Calculated properties

Crystal & Symmetry & Case & observed & Theory & Result \\
\hline
ordered W$_{0.5}$Mo$_{0.5}$O$_3$ & P4/mmm & - & - & DFT (PBEsol) & a-axis length 3.798 angstrom; c 7.596 angstrom; ρ$_{calc}$ 5.695 g/cc; average nearest-neighbor distance ⟨d$_{NN}$⟩ 1.897 angstrom \\
Ta$_3$ZrSi$_2$ & Pmc2$_1$ & (001) biaxial strain, ε = -1.5% & - & DFT (PBE) & a-axis length 5.072 angstrom; unit cell dimension b 6.189 angstrom; c 6.363 angstrom; ρ$_{calc}$ 11.48 g/cc; average nearest-neighbor distance ⟨d$_{NN}$⟩ 2.608 angstrom; shortest Zr nearest-neighbour distance 2.703 angstrom \\
Nb$_2$ScLaO$_8$ & I$\bar{4}$ & uniaxial [001] strain of +3% & - & DFT (PBEsol) & a-axis length 5.153 angstrom; c 11.24 angstrom; ρ$_{calc}$ 5.536 g/cc; average nearest-neighbor distance ⟨d$_{NN}$⟩ 1.946 angstrom; shortest Nb nearest-neighbour distance 1.871 angstrom; longest center-to-vertex distance in the Nb coordination polyhedron 1.875 angstrom \\
CoPtO$_2$ & R$\bar{3}$m & (0001) biaxial strain, ε = -0.75% & unstrained CoPtO2 (delafossite, R-3m): a = 2.823, c = 17.808 Å (hexagonal setting, powder XRD) & DFT (PBE) & a-axis length 2.831 angstrom; c 17.98 angstrom; ρ$_{calc}$ 11.41 g/cc; average nearest-neighbor distance ⟨d$_{NN}$⟩ 1.934 angstrom; shortest Co nearest-neighbour distance 1.908 angstrom; longest center-to-vertex distance in the Co coordination polyhedron 1.908 angstrom \\
AlCo$_4$CuSe$_8$ & F$\bar{4}$3m & - & - & DFT (PBE) & a-axis length 10.14 angstrom; ρ$_{calc}$ 6.108 g/cc; average nearest-neighbor distance ⟨d$_{NN}$⟩ 2.396 angstrom; shortest Co nearest-neighbour distance 2.364 angstrom; longest center-to-vertex distance in the Co coordination polyhedron 2.435 angstrom \\
AlAg & C2/m & +1% biaxial strain in the (100) plane & - & DFT (PBE) & a-axis length 9.596 angstrom; unit cell dimension b 2.969 angstrom; c 4.830 angstrom; ρ$_{calc}$ 6.571 g/cc; average nearest-neighbor distance ⟨d$_{NN}$⟩ 2.766 angstrom; shortest Ag nearest-neighbour distance 2.766 angstrom \\
AlGa$_3$N$_2$AsP & Cm & (010) biaxial strain, ε = -0.75% & - & DFT-LDA & a-axis length 6.997 angstrom; unit cell dimension b 7.058 angstrom; c 4.923 angstrom; ρ$_{calc}$ 5.054 g/cc; average nearest-neighbor distance ⟨d$_{NN}$⟩ 2.065 angstrom; shortest N nearest-neighbour distance 1.945 angstrom \\
Ge2CO2 & I-4m2 & -0.8% biaxial strain in the (001) plane & - & PBE+D3(BJ) & a-axis length 3.106 angstrom; c 12.55 angstrom; ρ$_{calc}$ 5.190 g/cc; average nearest-neighbor distance ⟨d$_{NN}$⟩ 1.841 angstrom; shortest O nearest-neighbour distance 1.818 angstrom; longest center-to-vertex distance in the O coordination polyhedron 1.818 angstrom \\
W2SSe3 & Pmn21 & -2.25% biaxial strain in the (001) plane & - & PBE+D3(BJ) & a-axis length 3.175 angstrom; unit cell dimension b 5.496 angstrom; c 12.77 angstrom; ρ$_{calc}$ 9.488 g/cc; average nearest-neighbor distance ⟨d$_{NN}$⟩ 2.459 angstrom; shortest W nearest-neighbour distance 2.394 angstrom \\
K2MnF4 & I4/mmm & +1.5% uniaxial strain along [110] & unstrained K2MnF4 (K2NiF4 type, I4/mmm): density 3 g/cm³ (pycnometry); unstrained K2MnF4 (tetragonal, I4/mmm): a = 4.2 Å (X-ray powder diffraction) & DFT (PBEsol) & a-axis length 4.193 angstrom; c 13.07 angstrom; ρ$_{calc}$ 3.024 g/cc; average nearest-neighbor distance ⟨d$_{NN}$⟩ 2.225 angstrom; shortest Mn nearest-neighbour distance 2.090 angstrom; longest center-to-vertex distance in the Mn coordination polyhedron 2.096 angstrom \\
LiSb$_3$O$_8$ & P2$_1$/c & P = 3 GPa & LiSb3O8 (P21/c): a = 5.602 Å (powder, X-ray diffraction, on the paper's own axes) & DFT (PBEsol) & a-axis length 5.612 angstrom; unit cell dimension b 4.688 angstrom; c 10.30 angstrom; ρ$_{calc}$ 6.172 g/cc; average nearest-neighbor distance ⟨d$_{NN}$⟩ 1.977 angstrom \\
ordered W$_{0.5}$Mo$_{0.5}$N & P$\bar{3}$m1 & - & - & DFT (PBE) & a-axis length 2.859 angstrom; c 5.745 angstrom; ρ$_{calc}$ 12.57 g/cc; average nearest-neighbor distance ⟨d$_{NN}$⟩ 2.185 angstrom; shortest Mo nearest-neighbour distance 2.194 angstrom; longest center-to-vertex distance in the Mo coordination polyhedron 2.194 angstrom \\
cadmium germanium nitride (CdGeN$_2$) & P3m1 & - & - & DFT (PBEsol) & a-axis length 3.279 angstrom; c 5.776 angstrom; ρ$_{calc}$ 6.577 g/cc; average nearest-neighbor distance ⟨d$_{NN}$⟩ 1.924 angstrom; shortest Cd nearest-neighbour distance 2.163 angstrom; longest center-to-vertex distance in the Cd coordination polyhedron 2.262 angstrom \\
InAgAsCl & I2$_1$2$_1$2$_1$ & (001) biaxial strain, ε = +2% & - & DFT (PBE) & a-axis length 6.400 angstrom; unit cell dimension b 6.846 angstrom; c 11.09 angstrom; ρ$_{calc}$ 4.553 g/cc; average nearest-neighbor distance ⟨d$_{NN}$⟩ 2.601 angstrom; shortest Ag nearest-neighbour distance 2.549 angstrom \\
AgBi2Sb2 & P-3m1 & at 2 GPa & - & DFT (PBE) & a-axis length 3.330 angstrom; c 27.69 angstrom; ρ$_{calc}$ 9.610 g/cc; average nearest-neighbor distance ⟨d$_{NN}$⟩ 3.189 angstrom; mean Bi-site bond distance (CN = 12) 3.381 angstrom \\
CdHgSbCl & P3m1 & at 0.5 GPa & - & DFT (PBE) & a-axis length 4.773 angstrom; c 7.055 angstrom; ρ$_{calc}$ 5.611 g/cc; average nearest-neighbor distance ⟨d$_{NN}$⟩ 2.735 angstrom; mean Sb-site bond distance (CN = 4) 2.764 angstrom \\
Ag2NiSn & Pm & +2.25% biaxial strain in the (001) plane & - & DFT (PBEsol) & a-axis length 5.310 angstrom; unit cell dimension b 4.546 angstrom; c 5.510 angstrom; ρ$_{calc}$ 9.820 g/cc; average nearest-neighbor distance ⟨d$_{NN}$⟩ 2.680 angstrom; shortest Sn nearest-neighbour distance 2.616 angstrom \\
Ni$_5$Fe$_2$Mn & C222 & (001) biaxial strain, ε = +2% & - & DFT (PBEsol) & a-axis length 5.021 angstrom; unit cell dimension b 7.266 angstrom; c 4.896 angstrom; ρ$_{calc}$ 8.555 g/cc; average nearest-neighbor distance ⟨d$_{NN}$⟩ 2.431 angstrom; shortest Mn nearest-neighbour distance 2.448 angstrom \\
WGeSiO$_6$ & P2 & P = 3 GPa & - & rev-vdW-DF2 & a-axis length 5.310 angstrom; unit cell dimension b 4.586 angstrom; c 5.796 angstrom; ρ$_{calc}$ 4.622 g/cc; average nearest-neighbor distance ⟨d$_{NN}$⟩ 1.687 angstrom; shortest W nearest-neighbour distance 1.751 angstrom \\
Co$_2$BeO$_3$ & Imm2 & - & - & DFT (PBE) & a-axis length 2.937 angstrom; unit cell dimension b 9.092 angstrom; c 4.363 angstrom; ρ$_{calc}$ 4.985 g/cc; average nearest-neighbor distance ⟨d$_{NN}$⟩ 1.745 angstrom; shortest O nearest-neighbour distance 1.642 angstrom \\
Ni$_2$Pt$_3$Ti$_3$ & Ibam & - & - & DFT (PBE) & a-axis length 5.391 angstrom; unit cell dimension b 10.78 angstrom; c 8.000 angstrom \\
Ti$_3$NiLa$_2$O$_{10}$ & I$\bar{4}$m2 & (110) biaxial strain, ε = +3% & - & DFT (PBEsol) & a-axis length 3.806 angstrom; c 26.58 angstrom; ρ$_{calc}$ 5.527 g/cc; average nearest-neighbor distance ⟨d$_{NN}$⟩ 1.988 angstrom; shortest O nearest-neighbour distance 1.831 angstrom; longest center-to-vertex distance in the O coordination polyhedron 1.964 angstrom \\
ordered GaAs$_{0.25}$P$_{0.75}$ & P$\bar{4}$3m & - & - & DFT (PBE) & a-axis length 5.563 angstrom; ρ$_{calc}$ 4.308 g/cc; average nearest-neighbor distance ⟨d$_{NN}$⟩ 2.402 angstrom; shortest As nearest-neighbour distance 2.452 angstrom; longest center-to-vertex distance in the As coordination polyhedron 2.452 angstrom \\
NiTi$_3$Si$_4$ & Pmm2 & P = 8 GPa & - & DFT (PBE) & a-axis length 3.598 angstrom; unit cell dimension b 6.772 angstrom; c 4.435 angstrom; ρ$_{calc}$ 4.835 g/cc; average nearest-neighbor distance ⟨d$_{NN}$⟩ 2.438 angstrom; shortest Ti nearest-neighbour distance 2.490 angstrom \\